ε-indium sulfide, (11-20) surface, 13.1-Å-thick slab by DFT (r2SCAN) -> calculated smallest direct gap 0.838 eV; vs experimental value: bulk In2S3 (β, I41/amd): smallest direct gap 2.03 eV (300 K, optical)
Rb2TeAt6 (I4/m), (101) surface, 20.2-Å-thick slab by hybrid DFT (HSE06) -> calculated smallest direct gap 1.747 eV
SrSiV2O8 (P-3), (10-10) surface, 9.2-Å-thick slab by DFT-PBEsol -> calculated smallest direct gap 2.784 eV
ullmannite-type BiIrTe, (001) surface, 9.8-Å-thick slab by DFT (r2SCAN) (remark: doubtful: the gap is so narrow that the bands may be crossed or inverted) -> calculated smallest direct gap 0.406 eV
GaF3 (gallium fluoride) (R-3c), (10-10) surface, 4.3-Å-thick slab by HISS (remark: doubtful: the cells may differ in a second way, such as a distortion that only some of them made, so their differences needn't come from the stated change) -> calculated smallest direct gap 8.377 eV; vs experimental value: bulk GaF3 (R-3c): band gap 9.8 eV
Ag2HgGeS3Te (Cm), (010) surface, 8.0 Å film by DFT-PBEsol -> calculated smallest direct gap 1.382 eV
Cs2AgRhF6 (Fm-3m), (110) surface, 6.2 Å film by DFT-PBEsol -> calculated smallest direct gap 0.817 eV
CdSnSCl2 (Cmcm) by HSE12s -> calculated smallest direct gap 3.340 eV, hole mass (harmonic mean over directions) 1.589 m_e
Th2NBiO (I-4m2), (100) surface, 4.1-Å-thick slab by hybrid DFT (HSE06) -> calculated smallest direct gap 0.647 eV
Sr5N2S2 (C2/m), (010) surface, 4.9 Å film by hybrid DFT (HSE06) -> calculated smallest direct gap 1.797 eV
ScBi3O6 (P21/c), (010) surface, 9.2 Å film by HSE12s -> calculated smallest direct gap 3.359 eV
MgO (magnesium oxide) (P6_3mc) by revTPSS -> calculated smallest direct gap 3.584 eV; vs experimental value: MgO (Fm-3m): band gap 7.8 eV (direct)
CdHgS2 (P-4m2), (100) surface, 10.4 Å film by HISS -> calculated smallest direct gap 2.183 eV
GeBi2S2Te2 (R3m) by hybrid DFT (HSE06) -> calculated smallest direct gap 1.219 eV
HCdOF (Pmn2_1) by HSE12s -> calculated smallest direct gap 4.170 eV
MgCN2, (11-20) film, about 8 Å thick, with Zn for the outermost Mg by hybrid DFT (HSE06) -> calculated smallest direct gap 4.530 eV
SrZnO2 (strontium zinc oxide) (Pnma), (100) surface, 11.6-Å-thick slab by DFT (LDA) (remark: doubtful: the cells may differ in a second way, such as a distortion that only some of them made, so their differences needn't come from the stated change) -> calculated smallest direct gap 1.200 eV; vs experimental value: SrZnO2 (Pnma): band gap 3.95 eV (nanostructure, optical absorption edge)
Al3Ga2As4Sb (Imm2) by HISS -> calculated smallest direct gap 1.824 eV, hole mass (harmonic mean over directions) 0.230 m_e
Zn3Mg2S4Se (I-4m2), (100) surface, 5.8-Å-thick slab by DFT-PBEsol -> calculated smallest direct gap 2.188 eV
Ir2TaYSb2 (Pmn2_1) by DFT-PBEsol -> calculated smallest direct gap 1.139 eV
K2UO4 (potassium uranate) (I4/mmm) by HSEsol -> calculated smallest direct gap 4.137 eV
Cs2NaVO4 (P21/m), (010) surface, 15.3 Å film by hybrid DFT (HSE06) -> calculated smallest direct gap 4.903 eV
ZnInScSe3 (P2_1/m), (001) surface, 9.7-Å-thick slab by hybrid DFT (HSE06) -> calculated smallest direct gap 2.232 eV
TiCs2F4Cl2 (C2/m), (010) surface, 6.9-Å-thick slab by hybrid DFT (HSE06) -> calculated smallest direct gap 5.042 eV